Within r²SCAN, Al2AgY (Cmcm) is found to have a bulk modulus of 88 GPa. Al2GaTe3 (C2/m) was studied in r²SCAN+rVV10, where its volume equals 31 Å³ per atom. Within r²SCAN, MgY2Ge2 (P4/mbm) is found to have a bulk modulus of 78 GPa. Within HSE, AlScMgO4 (R3m) (temperature: 300) is found to have a lattice thermal conductivity in its best direction at 300 K by the Boltzmann equation in HSE06 of 26.90 W/(m K), a mean lattice thermal conductivity with one isotope of each element at 300 K by the Boltzmann equation in HSE06 of 24.56 W/(m K), a share of the heat-carrying phonons' scattering that is by four-phonon collisions at 300 K by the Boltzmann equation in HSE06 of 5.5 %, a free path beyond which half of the heat is carried at 300 K by the Boltzmann equation in HSE06 of 70.0 nm, a lattice thermal conductivity along a at 300 K by the Boltzmann equation in HSE06 of 26.90 W/(m K) and a lattice thermal conductivity along b at 300 K by the Boltzmann equation in HSE06 of 26.90 W/(m K). Measurements on AlScMgO4 (R-3m) find a thermal conductivity of 6.2 W/(m K) (295 K, dc heated bar). NaClO4 (Pnma) was studied in r²SCAN, where its energy of formation equals -0.6 eV per atom. Experiment gives NaClO4 (Cmcm) a formation enthalpy of -383 kJ/mol (298 K). Within r²SCAN, the (0 1 0) surface of wurtzite-derived Mg2SbN3 is found to have a surface energy of 1.5 J/m². In2IrSr (Cmcm) was studied in r²SCAN+rVV10, where its bulk modulus equals 65 GPa. Within r²SCAN+rVV10, In3Te4 (R-3m) is found to have a volume of 31 Å³ per atom.